When RbTbSe2 (R-3m) is measured, a = 4.22, c = 23.631 Å (153 K, diffraction). Within BLYP, RbTbSe2 (R-3m) is found to have a lattice constant a of 4.341 Å and a lattice constant c of 24.316 Å. Ti3GeC2 (P63/mmc) was studied in revPBE+D3, where its elastic constant C33 equals 370 GPa, its elastic constant C44 equals 162 GPa and its elastic constant C66 equals 146 GPa. In the lab, Cd3P2 (Pn-3m) shows a volume of 22.25 Å³/atom (diffraction). Within vdW-DF3-opt2, α-Cd3P2 (P42/nmc) is found to have a volume of 23.8 Å³ per atom. CuSO4·5H2O (P-1) (geometry optimized at the r²SCAN+rVV10 level) was studied in B3LYP, where its calculated band gap equals 4.41 eV.